Calculated properties

Compound; Symmetry; System; Method; Result; experimental value
hexagonal KScO₂; P6₃/mmc, no. 194; at 10 GPa; DFT-PBEsol; calculated band gap 3.72 eV; -
cubic HfFe₅; F4̄3m, no. 216; (001)-plane biaxial strain: +2%, cell clamped out of plane; DFT-r2SCAN; calculated band gap 0.00 eV; -
tetragonal CoPt; P4/nmm, no. 129; -; DFT-HSE06; calculated band gap 0.00 eV; CoPt (P4/mmm): band gap = 0 eV (metallic, no gap)
hexagonal ZrCuAl; P6̄2m, no. 189; -; DFT-HSE06; lowest optical phonon at the zone centre (negative if imaginary) 134.3 cm⁻¹; -
tetragonal FeRu₄In₅; P4/mmm, no. 123; at 2.5 GPa; MS-PBEl; "density of states within about 0.2 eV of the Fermi level 0.738 states/eV per atom; spin polarisation near the Fermi level -13.72 %; largest spin moment on one atom 2.444 μB"; -
ullmannite-type IrBiS; -; -1.2% [001] uniaxial strain; r2SCAN+D3(BJ)+SOC; "energy relative to the unstrained cell 2.216 meV/atom; uniaxial stress, positive in tension -3.062 GPa"; -
tetragonal Ca₆SnSiO₂; P4/mmm, no. 123; -; SG4; "elastic constant C44 53.20 GPa; Poisson's ratio (Hill average) 0.175; longitudinal speed of sound in a polycrystal 6.277 km/s; transverse speed of sound in a polycrystal 3.941 km/s; elastic Debye temperature 467.0 K"; -
tetragonal Pb₂RuTaO₆; P4/mmm, no. 123; -; rMS-RPBEl; formation energy -1.41 eV per atom; -
tetragonal AuIn₂; I4/mcm, no. 140; -; TM; formation energy -0.17 eV per atom; AuIn2 (Fm-3m): formation enthalpy = -18 kcal/mol (298.15 K)
hexagonal Nb₃Co₂Al₃; P6̄2m, no. 189; -; PET-OMat-S (machine-learned potential); "shear modulus (Hill average) 41.83 GPa; Young's modulus (Hill average) 115.1 GPa; elastic constant C11 229.9 GPa; elastic constant C12 97.08 GPa; elastic constant C13 140.3 GPa; elastic constant C33 177.9 GPa"; -
rhombohedral VS₂H; R3m, no. 160; using the NbS₂H cell parameters; PBEsol+DMFT; "largest lasting moment of a d shell in the paramagnet 0.034 μB; largest instantaneous moment of a d shell 1.745 μB"; -
ScNbO4; Cmmm; -1.6% uniaxial strain along [100]; DFT (LDA); volume 11.4 Å³ per atom; -
tetragonal MgV₂O₄; I4₁/amd, no. 141; at 2.5 GPa; DFT-r2SCAN; largest spin moment on one atom 1.748 μB; MgV2O4 (I41/amd) at ambient pressure: ordered moment = 0.7 μB (for V, neutron diffraction)
tetragonal MnNi₆Ga; P4/mmm, no. 123; -2.4% [001] uniaxial strain; r2SCAN+SOC; magnetic moment 0.78 μB per atom; -
orthorhombic Al₅Sb₃Se₃; Pmm2, no. 25; -; DFT-HSE06; electron effective mass 0.24 electron masses; -
trigonal SnPbMg₂Se₂Te₂; P3m1, no. 156; -1% isotropic strain within the (0001) plane; DFT-HSE06; "onset of strong absorption (10 per μm) 2.657 eV; reflectance at 589 nm 27.47 %; refractive index at 589 nm 3.202; extinction coefficient at 589 nm 0.037; refractive index at 193 nm 1.524; extinction coefficient at 193 nm 1.657"; -